Simulation summary

According to GGA-PBEsol, Fe3Sb (space group Pm-3m) has a density ρ of 8.979 g cm⁻³, an average nearest-neighbor distance of 2.664 Å, a unit-cell parameter a of 3.768 Å and an avg. NN distance at the Sb site (12 neighbors) of 2.664 Å.
According to DFT-LDA, AlB3P4 (space group Imm2, #44) has an atomic volume of 17 Å³ per atom.
According to RPBE, tin antimonide (SnSb) (space group P4/mmm, #123) has a density of states within about 0.2 eV of the Fermi energy of 0.577 states/eV per atom.
At the GGA-PBEsol level, CrFeCoZn (space group F-43m) (remark: doubtful) shows a density of states within about 0.2 eV of the Fermi energy of 1.338 states/eV per atom.
At the PW91 level, fluorite-type chromium(IV) oxide (space group Fm-3m, #225) shows a maximum local spin moment of 2.110 μ_B.
At the SevenNet-0 (machine-learned potential) level, Ta3Hf2ZrSb2 (space group Pm, #6) shows an atomic volume of 20 Å³ per atom.
At the r2SCAN+rVV10 level, SnGeSe2 (space group Pmc21, #26) (remark: doubtful: the k-points may have missed a band edge, or a crossing of bands) shows an electron effective mass m* of 0.21 m0.
According to PBE+D3(BJ), 2H-tin(IV) sulfide (space group P-3m1, #164) (+1% (0001) biaxial strain) has an εzz (z normal to the (0001) plane) of -0.947 %.
According to PBE+D3(BJ), SrAu2 (space group P6/mmm) (-1.5% biaxial strain in the (0001) plane) has a density of states within about 0.2 eV of the Fermi energy of 0.329 states/eV per atom, an average vF of 7.990 10⁵ m/s, an E(ε) − E(0) of 6.315 meV per atom and a mean biaxial stress (tension positive) of -2.607 GPa.
According to rev-vdW-DF2, MgGeSn4O6 (space group P4mm) (at 6 GPa) has a unit-cell parameter a of 3.797 Å, a lattice constant c of 12.27 Å, a density ρ of 6.269 g cm⁻³, an average nearest-neighbor distance of 2.125 Å, a shortest O–neighbor distance in the first coordination shell of 1.960 Å and a first-shell O bond distance (max.) of 2.238 Å.
According to GGA-PBEsol, Co2NBr (space group P3m1, #156) (remark: doubtful) has a unit-cell parameter a of 3.216 Å, a lattice constant c of 6.030 Å, a density ρ of 6.512 g cm⁻³ and an average nearest-neighbor distance of 1.964 Å.
At the rVV10 level, CrNbS4 (space group P-6m2, #187) (at p = 8 GPa) (remark: doubtful) shows a unit-cell parameter a of 3.165 Å, a lattice constant c of 11.35 Å, a density ρ of 4.607 g cm⁻³, an average nearest-neighbor distance of 2.384 Å, a shortest Nb–neighbor distance in the first coordination shell of 2.447 Å and a first-shell Nb bond distance (max.) of 2.447 Å.
At the GGA-PBEsol level, α-hexaboron monoxide (uniaxially strained by -1.6% along [1-100]) shows an atomic volume of 7 Å³ per atom. Measurements on unstrained B6O (R-3m) find a volume of 7.34 Å³/atom (diffraction).
According to SevenNet-l3i5 (machine-learned potential), InAl4N5 (space group R-3m, #166) has a formation energy from the elements of -0.8 eV atom⁻¹.
According to PET-MAD-S 1.6 (machine-learned potential), MoRu2Al (space group Fm-3m, #225) (remark: without LO-TO splitting) has an ω_max(Γ) of 301 cm^-1.
According to WC, InNaSe (space group P4/mmm, #123) (remark: doubtful) has a density of states within about 0.2 eV of the Fermi energy of 0.336 states/eV per atom.
At the GGA-PBEsol level, a two-dimensional (2D) nanosheet of InGaSe3 (uniaxially strained in-plane by -1%, normal to a shortest lattice vector) (remark: doubtful) shows an ionization potential (IP) of 6.0 eV.
According to rSCAN, lithium nitridoferrate(III) (Li3FeN2) (space group Ibam, #72) (under +5.4% shear between [001] and [100]) has a net magnetic moment μ of 0.4 μ_B/atom.
At the SevenNet-0 (machine-learned potential) level, magnesium aluminum oxide (MgAl2O4) (space group Imma, #74) shows a formation energy from the elements of -3.0 eV atom⁻¹. When MgAl2O4 (Fd-3m) is measured, the formation enthalpy is -2299.9 kJ/mol (298 K).
At the RPBE level, MoIr (space group Pm-3m, #221) shows an atomic volume of 16 Å³ per atom. Experimentally, MoIr (Pmma) has a volume of 14.64 Å³/atom (diffraction).
According to r²SCAN, Co3Cu3Cd2N2 (space group P-4m2) (+2.4% biaxial strain in the (001) plane, other dimensions held) (remark: doubtful) has an E(ε) − E(0) of 15.50 meV per atom and a mean biaxial stress (tension positive) of 8.409 GPa.
At the GGA-PBEsol level, La2NiAl8 (space group P4/mmm, #123) (under +1.12% shear between [001] and [110]) shows a density of states within about 0.4 eV of the Fermi energy of 0.397 states/eV per atom.
According to AM05, In2CO (space group P3m1, #156) has an atomic volume of 16 Å³ per atom.
According to GGA-PBE, Co3AuP6 (space group R-3m) has a computed E_CBM − E_VBM over the mesh k-points only (may exceed the true Eg, taken as 0 if below 0.1 eV) of 0.00 eV.